Computed values

Task: estimate the SCAN result for wurtzite HgTe (space group P6_3mc).
Answer: mean atomic volume 34.2 Å³ per atom
Experiment gives HgTe (F-43m) a volume of 33.85 Å³/atom (diffraction).

Task: estimate the GFN1-xTB (tight binding) result for ordered WSe0.25S1.75 (space group Cm) (remark: doubtful).
Answer: effective mass of electrons 0.64 m0

Q: What does rev-vdW-DF2 give for TlSbPF (space group R3m) (uniaxial strain ε = +1.5% along [1-100])?
A: The cell length a is 3.905 Å, the density ρ is 6.572 g cm⁻³, the mean NN distance is 2.610 Å, the d_min(F–first shell) is 2.586 Å, the distance from F to its farthest first-shell neighbor is 2.593 Å and the avg. transverse strain ε_T is -0.824 %.

Task: estimate the PBE result for HfCoPtSi2 (space group I-4m2).
Answer: mean atomic volume 14.7 Å³ per atom

Task: estimate the PBE result for HfWSi2 (space group P4/mmm).
Answer: density ρ 10.91 g cm⁻³, mean NN distance 2.680 Å, cell length a 3.141 Å, lattice parameter c 6.454 Å and mean W-site bond distance (CN = 12) 2.785 Å

Task: estimate the LDA result for TaNb3N4 (space group P3m1).
Answer: mean density of states in a window of roughly ±0.2 eV centred on E_F 0.555 states/eV per atom

Task: estimate the r2SCAN result for Pb7S4Se3 (space group R3m) (remark: doubtful: it includes the strain energy of another functional's geometry).
Answer: formation energy per atom -0.67 eV per atom

Task: estimate the LDA result for CdGe2Cl6 (space group P-3m1).
Answer: formation energy per atom -1.04 eV per atom